Ba2ZnV2O8 (P21/c): calculated and measured properties

Volume
- calculated, MS2: 15.16 Å³/atom
- calculated, LDA: 14.26 Å³/atom
- calculated, PBE+U: 15.77 Å³/atom
- calculated, BEEF-vdW: 16.08 Å³/atom
- calculated, PBE: 15.74 Å³/atom
- calculated, PBEsol: 14.88 Å³/atom
- calculated, HSE06+D3: 14.74 Å³/atom
- calculated, r2SCAN: 15.21 Å³/atom
- calculated, revPBE: 16.49 Å³/atom
- calculated, r2SCAN0: 15.04 Å³/atom
- calculated, r2SCAN+D4: 15.05 Å³/atom
- calculated, rVV10: 15.46 Å³/atom
- calculated, HSE06: 15.36 Å³/atom
- calculated, r2SCANh: 15.15 Å³/atom
- experiment: 15.12 Å³/atom (diffraction)